{"compound": "Ca2GeS4", "space_group": "Pnma", "method": "TASK", "calculated Eg^dir − Eg (TASK) [eV]": 0.00}
{"compound": "Bi₇O₅F₁₁", "space_group": "No. 5", "method": "r2SCAN with independent particles and HSE06's gap", "constringence": 32.0, "variation of the optical absorption onset with polarisation [eV]": 0.33, "high-frequency dielectric constant ε∞ in the independent-particle approximation": 3.93, "photovoltaic efficiency limit for an absorber thickness of 500 nm [%]": 0.0, "α(589 nm) [per μm]": 0.00}
{"compound": "(201̄)-oriented WSeCl₃ surface", "space_group": "No. 12", "method": "r²SCAN", "surface formation energy [J/m2]": 0.04}
{"compound": "X2-Y2SiO5", "space_group": "C2/c", "method": "HSE", "calculated energy band gap [eV]": 6.48, "measured": "optical gap = 6.69 eV (8 K)"}
{"compound": "CaMgPd", "space_group": "No. 62", "method": "r²SCAN", "volume per atom [A^3/atom]": 22.4}
{"compound": "monoclinic aluminum orthoniobate", "method": "HSE", "calculated minimum direct band gap [eV]": 5.47, "mass density [g/cm³]": 4.36, "E_hull (compound itself excluded from the hull) [meV atom⁻¹]": -31}
{"compound": "La₃RhSe₂", "space_group": "No. 12", "system": "spin-orbit: if heavy", "method": "linear response in r2SCAN", "λ": 0.44}
{"compound": "(112)-oriented PrCoGe₃ surface", "space_group": "No. 107", "system": "without spin polarization", "method": "r²SCAN", "surface formation energy [J/m2]": 1.08}
{"compound": "dicesium telluride (Cs₂Te)", "space_group": "No. 62", "method": "AMSET without the carriers' screening of phonons (r2SCAN's bands fitted to HSE06's, with spin-orbit coupling)", "POP share of the total hole scattering rate at 900 K (pure crystal) [%]": 96, "best-to-worst-axis S²σ ratio at 900 K from AMSET, at the hole concentration that maximises the best-axis S²σ": 2.1, "p-type PF_max (AMSET, best axis, 900 K) [μW/(cm K²)]": 0.3, "AMSET-predicted p-type electrical conductivity at a carrier density of 10¹⁹ cm⁻³ and T = 900 K [S/cm]": 0.00, "AMSET-calculated mobility at 900 K for a hole concentration of 10¹⁹ cm⁻³ [cm² V⁻¹ s⁻¹]": 0.0}
{"compound": "BiSbSeBr", "space_group": "No. 166", "method": "r2SCAN+rVV10", "modulus of rigidity (G) [GPa]": 13, "E [GPa]": 34}
{"compound": "(010)-oriented Sr₂AuN surface", "space_group": "No. 63", "method": "r²SCAN", "work function φ [eV]": 3.74}
{"compound": "Y3Co2B2N3", "space_group": "I4/mmm", "system": "(001) surface", "method": "r²SCAN", "surface formation energy [J/m2]": 1.19}